compound & space group & system & theory & remark & result & observed \\
\hline
MgCdZn2Te4 & R3m & - & MACE-MPA-0 (machine-learned potential) & without LO-TO splitting & highest phonon wavenumber at q = 0 (without LO–TO splitting) 255 cm⁻¹ & - \\
BaIrGe & P4/nmm & +3% biaxial strain in the (001) plane, other dimensions held & r²SCAN & without LO-TO splitting & highest phonon wavenumber at q = 0 (without LO–TO splitting) 222 cm⁻¹ & - \\
Ba$_2$O$_6$SrW & No. 12 & - & AM05 & - & formation enthalpy -2.70 eV atom⁻¹ & - \\
AuClRb$_2$ & No. 123 & - & BEEF-vdW & - & directionally averaged hole effective mass (harmonic mean) 0.510 m_e; Voigt–Reuss–Hill shear modulus 7.59 GPa; aggregate Young's modulus Y (VRH) 19.15 GPa; second-order elastic constant C$_{11}$ 28.36 GPa; second-order elastic constant C$_{12}$ 5.24 GPa & - \\
TaNbW8Mo2 & Cm & - & HSE12s+SOC & - & atomic volume 16.0 A^3/atom & - \\
alpha-P$_2$W & - & ε$_{biax}$ = -1.5% in the (100) plane & r²SCAN & - & lattice parameter a 8.505 Å; unit-cell edge length b 3.142 Å; c lattice constant 7.363 Å; ρ 9.454 g/cm3; average nearest-neighbour interatomic distance 2.376 Å; min. P–1NN distance 2.187 Å & P2W (alpha, monoclinic OsGe2-type, C2/m): a = 8.49, b = 3.162, c = 7.456 Å (single crystal, single-crystal X-ray diffraction, on the paper's own axes); unstrained P2W (α, C2/m): density 9.3 g/cm³ \\
Au$_3$NaS$_4$Ti & No. 215 & - & GGA-PBEsol & doubtful: the gap is so narrow that the bands may be inverted & directionally averaged hole effective mass (harmonic mean) 0.450 m_e & - \\
chalcopyrite AlAs$_2$Ga & - & - & revM06 & - & computed E$_g$ (direct) 3.318 eV & - \\